Simulation summary

r²SCAN run on GeO8Ru3 (Pmmm, #47), (100) surface plane finished: surface energy = 1.29 J m-2
Boltzmann equation in PET-MAD, on a structure that the potential relaxed and DFT didn't run on AgAuSiTe4Zn (I-4, #82), temperature: 300 finished: avg. phonon linewidth/frequency (300 K, BTE, ML potential) = 12.49 %
r²SCAN run on orthorhombic AsZn finished: atomic volume = 19.4 Å3/atom [experiment: volume = 19.46 Å³/atom (100 K, diffraction)]
r²SCAN run on BiGeLa4Pb2Sr (C2/m, #12) finished: net magnetization = 0.00 μ_B/atom
vdW-DF3-opt2 run on Y2InTe4 (R3m), no spin finished: atomic volume = 33.5 Å3/atom
HSE06 run on AgLaO2 (P2/c, #13) finished: calculated bandgap = 3.00 eV
r²SCAN run on RuIr2O6 (P42/mnm), (103) surface finished: surface energy = 1.86 J m-2
r²SCAN+rVV10 run on Al2GeTe (I-42d), (211) surface finished: surface energy = 0.85 J m-2